## cubic trimanganese silicide in Fm-3m
HSE06 hybrid DFT results
remark: doubtful
volume per atom: 10.8 Å3/atom
experiment: volume 11.71 Å³/atom (diffraction)

## monoclinic ordered Hf₀.₅Zr₀.₅V₅ in C2/m
MACE-MPA-0 (machine-learned potential) results
remark: without LO-TO splitting
highest Γ-point phonon frequency: 250 cm^-1

## Pb5S4Te in R-3m
PET-OMat-S (machine-learned potential) results
remark: without LO-TO splitting
highest Γ-point phonon frequency: 220 cm^-1

## rhombohedral ordered Cd₀.₂₅Zn₀.₇₅Se in R3m, +2.4% equibiaxial strain in (11-20), other strain components zero
DD-RSH-CAM results
theoretical band-gap energy: 1.84 eV
experiment: Cd0.25Zn0.75Se (alloy, F-43m): band gap 2.46 eV (film, 15 K, photoluminescence)

## rhombohedral Ta₃Mo₃Sb₂ in R32
r2SCAN meta-GGA results
electronic density of states near the Fermi level (within about 0.2 eV): 0.493 states/eV per atom

## Sc6NiRu2Ir3 in C2/m, +3% uniaxial strain along [010]
r2SCAN meta-GGA results
remark: without LO-TO splitting
highest Γ-point phonon frequency: 287 cm^-1

## monoclinic CoRu₃ in C2/m
PBEsol+SOC results
electronic density of states near the Fermi level (within about 0.2 eV): 1.161 states/eV per atom

## Si2GeSn in Pmm2
DFT-LDA results
electronic density of states near the Fermi level (within about 0.2 eV): 0.075 states/eV per atom

## monoclinic ScIn₂AlO₆ in C2/m
MACE-MPA-0+D3(BJ) (machine-learned potential) results
volume per atom: 11.2 Å3/atom

## Hf2ZrTi3N6 in C2/m
HSEsol+SOC results
theoretical band-gap energy: 0.00 eV

## tetragonal Pt₅Au in P4/mmm, external pressure of 10 GPa
TPSS results
electronic density of states near the Fermi level (within about 0.2 eV): 1.433 states/eV per atom

## rhombohedral Sn₂PbSi in R3m
MS1 results
electronic density of states near the Fermi level (within about 0.2 eV): 0.129 states/eV per atom

## hexagonal YVN₂ in P6₃/mmc, fixed YNbN₂ cell
MS-B86bl results
remark: doubtful: the gap is so narrow that the bands may be crossed or inverted
theoretical band-gap energy: 0.10 eV

## trigonal SrZn₂F₆ in P-31m, uniaxial strain ∥ [1-100]: +2%, transverse dimensions constant
DD-RSH-CAM results
theoretical minimum direct energy gap: 11.85 eV

## tetragonal LaNi₂As₂ in I4/mmm, +1.5% equibiaxial strain in (001), other strain components zero
r2SCAN meta-GGA results
remark: without LO-TO splitting
highest Γ-point phonon frequency: 224 cm^-1

## hexagonal NbIr₃ in P6₃/mmc
r2SCAN meta-GGA results
electronic density of states near the Fermi level (within about 0.4 eV): 0.377 states/eV per atom

## monoclinic Pd₄Sn in P2/m
r2SCAN meta-GGA results
electronic density of states near the Fermi level (within about 0.4 eV): 0.481 states/eV per atom

## cubic SrHfIrAl in F-43m
SCAN results
theoretical band-gap energy: 0.82 eV

## TiNbMoZn in P4mm, -3% uniaxial strain along [001], other dimensions held
PET-OMat-S (machine-learned potential) results
E(ε) − E(0): 8.592 meV per atom
uniaxial stress (+ tensile, − compressive): -5.848 GPa

## rhombohedral Cu₃VS₃Te in R3m
DFT (PBEsol) results
θD from the mean sound velocity: 293.2 K

## Pb4SbSe2Br in I4/mmm
DFT (PBEsol) results
C44: 9.78 GPa
highest zone-center phonon frequency of the computed cell: 134.9 cm^-1
Voigt-Reuss-Hill Poisson ratio ν_VRH: 0.306
polycrystalline longitudinal sound velocity: 2.969 km/s
polycrystalline shear wave velocity: 1.570 km/s
θD from the mean sound velocity: 167.6 K

## LaLuPt2 in Amm2
DFT (PBEsol) results
incompressibility: 106 GPa

## Ba4OSe3 in R-3m
r2SCAN meta-GGA results
wavenumber of the lowest-lying optical phonon at the Brillouin zone centre (negative if imaginary): -28.28 cm^-1
average ε∞: 4.757
n∞ (orientational average): 2.181
birefringence (ne − no): 0.018

## rhombohedral MgPbSSe in R3m
DFT (PBEsol) results
θD from the mean sound velocity: 267.7 K

## Li6Cl2IBr3 in P1
PET-OMAD-S (machine-learned potential) results
volume per atom: 24.0 Å3/atom

## rhombohedral Cd₄Hg₃S₆Se in R3m, external pressure of 1 GPa
r2SCAN meta-GGA results
wavenumber of the lowest-lying optical phonon at the Brillouin zone centre (negative if imaginary): 13.55 cm^-1

## MoPt2 in Immm, -1.5% uniaxial strain along [100], other dimensions held
DFT-LDA results
electronic density of states near the Fermi level (within about 0.2 eV): 0.621 states/eV per atom
average Fermi velocity: 5.262 10⁵ m/s

## tetragonal SrCaLa₂Pt in P4/mmm
SG4 results
volume per atom: 37.8 Å3/atom

## YRhTe in F-43m, -2.4% biaxial strain in the (111) plane, other dimensions held
TM results
E(ε) − E(0): 22.04 meV per atom
mean in-plane stress σ∥ (positive = tensile): -6.843 GPa

## NiCuAl in Cmcm, -2.4% biaxial strain in the (010) plane
DFT (PBEsol) results
volume per atom: 11.3 Å3/atom

## tetragonal CoGa₂ in P4/mmm, +2% biaxial strain parallel to (110)
HSE06 hybrid DFT results
theoretical band-gap energy: 0.00 eV

## InGaS2 in R3m, -1% biaxial strain in the (0001) plane
r²SCAN+D3(BJ) results
E(ε) − E(0): 1.983 meV per atom
mean in-plane stress σ∥ (positive = tensile): -1.294 GPa